WHf3Se8 [No. 25] by r2SCAN+rVV10 => cell length a 3.548 angstrom, b 13.01 angstrom, cell length c 6.219 angstrom
Rh2O3(II)-type In2O3 by DFT-PBEsol => cell length a 7.957 angstrom, b 5.509 angstrom, cell length c 5.596 angstrom, density 7.519 g/cm^3, mean nearest-neighbor separation 2.138 angstrom, shortest interatomic distance d_min 2.132 angstrom [experiment: a = 7.929, b = 5.482, c = 5.59 Å (powder, on the paper's own axes); In2O3 (cubic, Ia-3): density = 7.18 g/cm³ (298 K)]
PtAuSn8 [No. 21] by DFT-PBE => cell length a 6.639 angstrom, b 11.76 angstrom, cell length c 6.565 angstrom, density 8.693 g/cm^3, mean nearest-neighbor separation 2.843 angstrom, shortest interatomic distance d_min 2.828 angstrom
GaAl2N3 [No. 156] by DFT-PBEsol => cell length a 3.124 angstrom, cell length c 7.653 angstrom
Ti5Al2C3 MAX phase, Nb_Ti (site 1 of 3), 1 out of 20 by DFT (LDA) => cell length a 3.031 angstrom, cell length c 47.76 angstrom, ⟨d⟩ from the doped site to its 6 NNs 2.189 angstrom, relative change in volume per atom 0.502 %
K2As2SnS6 [No. 147] by DFT-PBEsol => cell length a 6.668 angstrom, cell length c 7.228 angstrom [experiment: a = 6.717, c = 7.204 Å (single crystal, single-crystal X-ray diffraction)]
MgAg [R-3m] by DFT-PBE => cell length a 4.710 angstrom, cell length c 5.778 angstrom, density 5.930 g/cm^3, mean nearest-neighbor separation 2.885 angstrom, mean nearest-neighbour (NN) distance of magnesium for a coordination number of 8 2.886 angstrom [experiment: MgAg (beta', Pm-3m): density = 6.033 g/cm³ (single crystal, 300 K)]
Si7C3 [No. 8] by DFT-PBE => cell length a 5.639 angstrom, b 3.256 angstrom, cell length c 14.82 angstrom
GeSi5 [I-4m2] by DFT-PBEsol => cell length a 3.867 angstrom, cell length c 16.41 angstrom
ordered In0.25Al0.75P0.25As0.75 [No. 8], Se_As (site 6 of 6), 1 out of 18 by DFT-PBE => cell length a 7.105 angstrom, b 4.103 angstrom, cell length c 26.83 angstrom, ⟨d⟩ from the doped site to its 4 NNs 2.585 angstrom, relative change in volume per atom 0.575 %
ZrN [P63/mmc] by DFT-PBEsol => cell length a 3.171 angstrom, cell length c 5.644 angstrom, density 7.112 g/cm^3, mean nearest-neighbor separation 2.311 angstrom, shortest interatomic distance d_min 2.311 angstrom [experiment: ZrN (cubic, Fm-3m): density = 7.09 g/cm³ (298 K)]
monoclinic InGaO3, F_O (site 3 of 3), 8.33% F substitution by DFT-PBEsol => cell length a 13.10 angstrom, b 3.257 angstrom, cell length c 6.068 angstrom, mean dopant–nearest-neighbour distance 1.944 angstrom, relative change in volume per atom 2.848 %
ordered Sn0.5Si1.5GeC [No. 160], P_C (next to 4 Si), 25% P substitution by DFT-PBEsol => cell length a 3.696 angstrom, cell length c 36.52 angstrom, ⟨d⟩ from the doped site to its 4 NNs 2.290 angstrom, relative change in volume per atom 6.873 %
ordered Mo3Ga0.5Al0.5 [No. 200] by DFT-PBEsol => cell length a 4.913 angstrom
Na2Au2PbGe [Cm] by DFT-PBE => cell length a 10.87 angstrom, b 4.629 angstrom, cell length c 7.606 angstrom
HfV2H4 [No. 88] by DFT-PBE => cell length a 5.427 angstrom, cell length c 7.850 angstrom, density 8.172 g/cm^3, mean nearest-neighbor separation 1.834 angstrom, mean nearest-neighbour (NN) distance of hafnium for a coordination number of 8 2.043 angstrom